First-principles data

Task: estimate the r²SCAN+rVV10 result for Cu3Sn2O5 [#1].
Answer: enthalpy of formation -1.27 eV/atom

Q: What does DFT (r2SCAN) give for indium orthovanadate [#30]?
A: The enthalpy of formation is -2.22 eV/atom.

Q: What does DFT (r2SCAN) give for ZrTi2Ni3As [#59]?
A: The enthalpy of formation is -0.68 eV/atom.

Task: estimate the DFT (r2SCAN) result for Rh2RuO6 [P42/mnm].
Answer: enthalpy of formation -1.06 eV/atom

Task: estimate the DFT (r2SCAN) result for La3Co2C3 [#14].
Answer: enthalpy of formation -0.24 eV/atom

Task: estimate the r²SCAN+rVV10 result for Nb2Ni3P4 [#166].
Answer: enthalpy of formation -0.73 eV/atom

Task: estimate the DFT (r2SCAN) result for Lu2Co15Ru2 [#194].
Answer: enthalpy of formation -0.07 eV/atom

Q: What does r²SCAN+rVV10 give for Mg4InPSe4 [#156]?
A: The enthalpy of formation is -1.17 eV/atom.

Task: estimate the DFT (r2SCAN) result for CrAgGe2 [#1].
Answer: enthalpy of formation 0.14 eV/atom

Experimentally, Co2TiAl (Fm-3m) has a formation enthalpy of -220 kJ/mol (powder, 298 K, high-temperature direct synthesis calorimetry).
Q: What does DFT (PBEsol) give for Heusler Co2TiAl [Fm-3m]?
A: The enthalpy of formation is -0.64 eV/atom.

Q: What does DFT (r2SCAN) give for Pr2Cd6O8(O2) [#12]?
A: The enthalpy of formation is -1.80 eV/atom.

Task: estimate the DFT (r2SCAN) result for Mg2InC [#147].
Answer: enthalpy of formation -0.01 eV/atom

Q: What does r²SCAN+rVV10 give for Lu2HgSiO6 [P-1]?
A: The enthalpy of formation is -3.01 eV/atom.

Q: What does r²SCAN+rVV10 give for GeIrF8 [#2]?
A: The enthalpy of formation is -2.05 eV/atom.

Task: estimate the DFT (r2SCAN) result for FeAl2Ge [P63/mmc].
Answer: enthalpy of formation -0.07 eV/atom

Q: What does DFT (r2SCAN) give for LaAlSi2 [P-6m2]?
A: The enthalpy of formation is -0.43 eV/atom.